{"compound": "CoZnP2S6", "space_group": "P2_1", "system": "(130) surface", "method": "r²SCAN+rVV10", "surface energy [J/m2]": 0.36}
{"compound": "NiAl6TiO12", "space_group": "P-1", "system": "(-111) surface", "method": "r²SCAN", "surface energy [J/m2]": 1.87}
{"compound": "TiBeC (titanium beryllium carbide)", "space_group": "P6_3/mmc", "method": "r²SCAN", "formation energy [eV/atom]": -0.64}
{"compound": "Ta2Al4C5 (tantalum aluminum carbide)", "space_group": "R-3m", "system": "He_i", "method": "r²SCAN", "binding energy of one added He atom [eV]": -2.02, "volume that one added He atom takes up [Å³]": 2.9, "change of the cell's net moment with one He atom added [μB]": 0.00}
{"compound": "Li4Na2SbAs", "space_group": "I4_1/amd", "method": "the study of doping limits (r²SCAN, against HSE06's band edges)", "n-type doping limit below the conduction-band bottom [eV]": 0.49}
{"compound": "AlCd8MgAg15Ge7Se32", "space_group": "P1", "system": "(01-1) surface", "method": "r²SCAN", "surface energy [J/m2]": 0.34}
{"compound": "MgGa2SnN4", "space_group": "Pc", "method": "HSE06", "calculated band gap [eV]": 2.58}
{"compound": "MgZn5Ti12O30", "space_group": "P1", "method": "r²SCAN (on a learned potential's structures, which DFT didn't relax again where its forces were small, with any size correction from that potential's own relaxations)", "remark": "here with no correction for the supercell's size", "migration barrier for O by vacancies along the easiest path [eV]": 0.39}
{"compound": "Rb2TeSe3", "space_group": "P2_13", "method": "r²SCAN+rVV10", "volume [Å³/atom]": 34.9}
{"compound": "NaBiTiO4 (sodium bismuth titanium oxide)", "space_group": "P2_1/c", "method": "HSE06", "calculated least direct gap [eV]": 3.94}
{"compound": "AlP (aluminum phosphide)", "space_group": "Pm-3n", "method": "r²SCAN", "volume [Å³/atom]": 25.3}
{"compound": "Mn8Pt7Be intermetallic", "space_group": "I4/mmm", "system": "(100) surface", "method": "r²SCAN", "surface energy [J/m2]": 1.84}
{"compound": "Ta2WAu2C2 (tantalum tungsten gold carbide)", "space_group": "R3m", "system": "(0001) surface", "method": "r²SCAN", "remark": "on the first side of (0001), next to Au", "barrier to splitting gaseous H2O in r2SCAN [eV]": 1.19, "barrier to splitting adsorbed H2O in r2SCAN [eV]": 1.49, "transition-state energy for splitting H2O in r2SCAN [eV]": 1.19, "energy of H2O's fragments side by side in r2SCAN [eV]": 0.68}
{"compound": "Ti2TaO6 (titanium tantalum oxide)", "space_group": "C2/m", "system": "(11-1) surface", "method": "r²SCAN+U", "ionization energy [eV]": 4.54}
{"compound": "Zr2In2Si3Te", "space_group": "Pmmn", "method": "r²SCAN+rVV10", "net magnetic moment [μB/atom]": 0.00}
{"compound": "pyrochlore Mn2Lu2O7", "system": "(211) surface", "method": "r²SCAN", "surface energy [J/m2]": 1.98}
{"compound": "Li2CuZn intermetallic", "space_group": "Fm-3m", "method": "r²SCAN", "formation energy [eV/atom]": -0.02}
{"compound": "K2LiLuH6 (potassium lithium lutetium hydride)", "space_group": "Fm-3m", "method": "r²SCAN", "bulk modulus [GPa]": 23}
{"compound": "RhInCs2Te2Se2", "space_group": "P2/m", "method": "r²SCAN+rVV10", "energy of the cheapest swap of two unlike atoms [eV]": 1.60}
{"compound": "HfC2N4", "space_group": "P4_2/mnm", "method": "r²SCAN", "net magnetic moment [μB/atom]": 0.00}
{"compound": "Dy3SbO6", "space_group": "I2_13", "method": "r²SCAN", "density [g/cm³]": 7.75, "energy above competing phases [meV/atom]": 129}
{"compound": "Ga2Si4O11", "space_group": "P1", "system": "no spin", "method": "r²SCAN+U", "density [g/cm³]": 3.10}
{"compound": "V2Mo3O12", "space_group": "Pca21", "method": "r²SCAN+U", "density [g/cm³]": 3.46, "energy above competing phases [meV/atom]": 33}
{"compound": "Sc4Zr2Ti3Al19 intermetallic", "space_group": "Pmmm", "system": "(117) surface", "method": "r²SCAN", "surface energy [J/m2]": 1.44}
{"compound": "Nb3Si5As", "space_group": "C2", "system": "(131) surface", "method": "r²SCAN+rVV10", "surface energy [J/m2]": 2.02}
{"compound": "HgIn2SnP4 (mercury indium tin phosphide)", "space_group": "P-42m", "method": "PBEsol", "formation energy [eV/atom]": -0.09}
{"compound": "YTiSb (yttrium titanium antimonide)", "space_group": "P4/nmm", "method": "r²SCAN+rVV10", "calculated band gap [eV]": 0.00}
{"compound": "TiP2O7", "space_group": "P-1", "lab value": "TiP2O7 (cubic, Pa-3): density 3.106 g/cm³ (x-ray data)", "method": "r²SCAN+rVV10", "density [g/cm³]": 2.89, "energy above competing phases [meV/atom]": 6, "cohesive energy [eV/atom]": 5.90}
{"compound": "Hf3Ca2Sr4O10S2", "space_group": "P2_1/c", "system": "(100) surface", "method": "r²SCAN", "ionization energy [eV]": 5.76}
{"compound": "GeSi15C16", "space_group": "Pmm2", "method": "r²SCAN+rVV10", "net magnetic moment [μB/atom]": 0.00}
{"compound": "WLa3O6Cl3", "space_group": "P6_3/m", "lab value": "volume 15.98 Å³/atom (293 K, diffraction)", "method": "r²SCAN", "volume [Å³/atom]": 16.2}
{"compound": "MnHgTeO6", "space_group": "Pna2_1", "method": "HSE06", "calculated band gap [eV]": 2.87}